DFT results

KLiTlSb (R3m), (11-20) surface, 9.4 Å film by N12 -> ionization potential 3.0 eV
Mn2MgF6 (R-3), (0001) slab, 10.1 Å thick film by DFT-PBEsol -> ionization potential 5.8 eV
ZrSe2 (Pca21), (100) surface, 10.0 Å film by HSE06@PBE -> ionization potential 4.6 eV [expt.: ZrSe2 (P-3m1): ionisation energy = 6.12 eV (single crystal, (001) face, photoemission)]
Hg3STe2 (Cmc21), (100) slab, 13.4 Å thick film by HSE03 -> ionization potential 5.5 eV
CdHgZnS3 (P21), (100) surface, 12.0 Å film by DFT (LDA) -> ionization potential 5.9 eV
CrLiGe2O6 (C2/c), (010) slab, 8.5 Å thick film by HSE12 -> ionization potential 7.3 eV
In3BAs2Sb2 (Cm), (010) slab, 10.5 Å thick film by hybrid DFT (HSE06) -> ionization potential 5.1 eV
YSbS3 (P21/m), (010) slab, 6.1 Å thick film by vdW-DF3-opt1 -> ionization potential 5.7 eV
TiCs2Br5I (I4mm), (100) slab, 15.3 Å thick film by DFT (r2SCAN) -> ionization potential 6.3 eV
Zn4KP3 (R-3m), (11-20) slab, 8.0 Å thick film by DFT (LDA) -> ionization potential 4.4 eV
Mn3Cd2O8 (C2/m), (110) slab, 15.1 Å thick film by hybrid DFT (HSE06) (remark: not the ground state) -> ionization potential 6.9 eV
SrSnO3 (Cmcm), (110) surface, 9.2 Å film by HISS -> ionization potential 6.5 eV [expt.: SrSnO3 (Pnma): ionisation energy = 7.923 eV (film, 11 nm, in situ UPS)]
Cs2VF4 (I4/mmm), (001) surface, 7.3 Å film by hybrid DFT (HSE06) (remark: not the ground state) -> ionization potential 2.1 eV
PbTe2 (Pnnm), (001) surface, 9.5 Å film by BEEF-vdW -> ionization potential 4.6 eV
CdZnO2 (Cmc21), (110) surface, 9.1 Å film by WC (remark: doubtful: the cells may differ in a second way, such as a distortion that only some of them made, so their differences needn't come from the stated change) -> ionization potential 5.3 eV
SrCaTi2O6 (I-42m), (100) surface, 5.4 Å film by hybrid DFT (HSE06) -> ionization potential 6.6 eV
ordered MoS1.5Te0.5 (Pmc21), two-dimensional structure, layer count 1 by TASK (remark: doubtful) -> ionization potential 6.1 eV
HfSnPtSe6 (Cm), sheet, 2 layers by DFT (LDA) -> ionization potential 5.8 eV
Y2MgGeO6 (R-3), (11-20) slab, 8.1 Å thick film by hybrid DFT (HSE06) -> ionization potential 7.3 eV
SnCu2Sr (R-3m), (11-20) slab, 4.4 Å thick film by DFT (r2SCAN) -> ionization potential 3.5 eV
LiC2HO2 (P-1), (010) surface, 4.7 Å film by DFT (LDA) -> ionization potential 6.4 eV
Ge2SeTe (Pmc21), sheet, 1 layer by hybrid DFT (HSE06) -> ionization potential 4.5 eV
magnesium metasilicate post-perovskite, (110) slab, 7.7 Å thick film by HISS -> ionization potential 7.7 eV
Sr2OTe (Cmcm), (110) slab, 4.1 Å thick film by DFT (r2SCAN) -> ionization potential 4.0 eV
Ga4InNAs4 (Cm), (010) slab, 7.8 Å thick film by DFT-PBEsol -> ionization potential 5.1 eV
Sr2ZrO4 (Pbam), (010) surface, 15.3 Å film by mTASK -> ionization potential 3.9 eV
ZnNa2SiSe4 (I-4), (100) slab, 6.7 Å thick film by DFT (LDA) -> ionization potential 5.7 eV
MnV2Br6 (C2/m), two-dimensional structure, layer count 1 by rVV10 (remark: not the ground state) -> ionization potential 4.8 eV
BaAl2Te4 (P4/nbm), (101) surface, 7.8 Å film by N12 -> ionization potential 5.0 eV
GeBi2S4 (R-3m), two-dimensional structure, layer count 1 by hybrid DFT (HSE06) -> ionization potential 6.5 eV
CaCuBi, (110) film, about 9 Å thick, with Mg for the outermost Ca by DFT-PBEsol -> ionization potential 4.0 eV
ordered PbS0.5Se0.5 (P4/nmm), (100) slab, 13.0 Å thick film by DFT-PBEsol -> ionization potential 4.6 eV